Calculated properties

ScZrCdZn intermetallic [P4mm] / PBEsol / volume per atom: 19.3 A^3/atom
Zr3CoNi2Ga3 intermetallic [P-62m] / BEEF-vdW / volume per atom: 15.9 A^3/atom
ordered W0.2Mo0.8 [C2/m] / vdW-DF2 / volume per atom: 16.9 A^3/atom
MgAg2SiS4 [I-42m] / r2SCAN / volume per atom: 21.7 A^3/atom
ScTiIr intermetallic [P-62m] / LDA / volume per atom: 17.1 A^3/atom
Ta8Au intermetallic [I4/mmm] / r²SCAN+D3(BJ)-ATM+SOC / volume per atom: 17.7 A^3/atom
CuSnBi intermetallic [F-43m] / PBEsol / volume per atom: 23.7 A^3/atom
TlHCl2 [R-3m] / BEEF-vdW / volume per atom: 35.3 A^3/atom
h-BN [P63/mmc], uniaxial [1-100] strain of +1.5% / LDA / volume per atom: 8.9 A^3/atom; vs observed: unstrained BN (P63/mmc): volume 9.04 Å³/atom (diffraction)
titanium vanadium carbide TiVC [I-42d] / r²SCAN+SOC / volume per atom: 12.0 A^3/atom
ordered Ga0.8Al0.2N [I-4] / HSE06 / volume per atom: 11.2 A^3/atom
yttrium aluminum nitride Y2AlN3 [Immm], +0.8% equibiaxial strain in (010) / r2SCAN / volume per atom: 12.9 A^3/atom
beryllium zinc lead telluride BeZn2PbTe4 [P-42m] / PBEsol / volume per atom: 30.3 A^3/atom
Ta2WVC4 [Cmmm] / PBEsol / volume per atom: 10.3 A^3/atom
bismuth niobium oxide BiNbO4 [C2/c], +2% equibiaxial strain in (001) / LC-ωPBE / volume per atom: 13.2 A^3/atom; vs observed: unstrained BiNbO4 (P-1): volume 13.55 Å³/atom (diffraction)
ordered W0.5Mo0.5Co [Cmmm] / PBEsol / volume per atom: 12.6 A^3/atom
TiRuO3 [R-3] / PBEsol / volume per atom: 10.2 A^3/atom
Ru2CuAl intermetallic [P4/mmm] / r2SCAN / volume per atom: 12.9 A^3/atom
PdAu2Sn4 intermetallic [R-3m] / r2SCAN / volume per atom: 23.0 A^3/atom
TaRu7 intermetallic [P-6m2] / r²SCAN+D3(BJ) / volume per atom: 13.9 A^3/atom
B2NP [P-4m2], at 4 GPa / PBEsol / volume per atom: 8.4 A^3/atom
Ba2CoO3 [Immm] / PET-OMat-S (machine-learned potential) / volume per atom: 18.0 A^3/atom
HgMg4S5 [I-4m2] / rev-vdW-DF2 / volume per atom: 24.1 A^3/atom
Sr2CN2ClBr [Cm] / HSE06 / volume per atom: 22.4 A^3/atom